* NaCl-type SnSb: r2SCAN+rVV10 (remark: without LO-TO splitting) top optical phonon 79 cm⁻¹
* Al2AgCuCl8 in P-4, no. 81: SevenNet-l3i5 (machine-learned potential) elastic constant C44 4.56 GPa
* tetragonal Mn2Sb: vdW-DF-cx (remark: not the ground state) density of states within about 0.2 eV of the Fermi level 0.875 states/eV per atom, spin polarisation near the Fermi level -16.76 %, largest spin moment on one atom 3.763 μB [experiment: ordered moment = 2.13 μB (Cu2Sb type, for Mn, site M(I))]
* Ca2Ge in Fm-3m: GGA-PBEsol melting point 1193 K [experiment: Ca2Ge (Pnma): melting point = 1583 K (phase diagram study)]
* CdSnS2 in R3m, no. 160: PBE+D3(BJ) (remark: doubtful) mean electronic relative permittivity 9.259, long-wavelength refractive index (mean over directions) 3.043
* YScO3 in P3m1, no. 156: LAK mean electron mass 1.01 electron masses
* NiO in Fm-3m, no. 225, (001) biaxial strain, ε = -1.2%: GGA-PBE (remark: not the ground state) volume 9.2 Å³ per atom [experiment: unstrained NiO (Fm-3m): volume = 9.08 Å³/atom (diffraction)]
* Na4LiF5 in R-3m, no. 166, -0.5% strain applied along the [0001] axis: GGA-PBEsol lattice constant a 3.200 Å, lattice constant c 39.21 Å, density 2.777 g/cm³, mean distance to the nearest neighbour 2.250 Å, shortest distance from Na to its first shell of neighbours 2.294 Å, longest distance from Na to its first shell of neighbours 2.295 Å
* Na3AsS4 in I-43m, no. 217, lattice parameters set to Na3PS4 values: GW (G0W0@PBE) theoretical smallest direct gap 3.031 eV
* ZrVO4 in Pmc21, no. 26, spin-restricted: GGA-PBEsol density of states within about 0.4 eV of the Fermi level 0.403 states/eV per atom, energy relative to the ferromagnetic start 105.1 meV per V atom
* YbMg2SbBi in P3m1, no. 156: GGA-PBE (remark: without LO-TO splitting) top optical phonon 224 cm⁻¹
* InGaN2 in P-4m2, no. 115: HSE06@PBE theoretical smallest direct gap 1.344 eV [experiment: In0.5Ga0.5N (alloy, wurtzite, P63mc): band gap = 1.75 eV (film, 295 K, optical absorption)]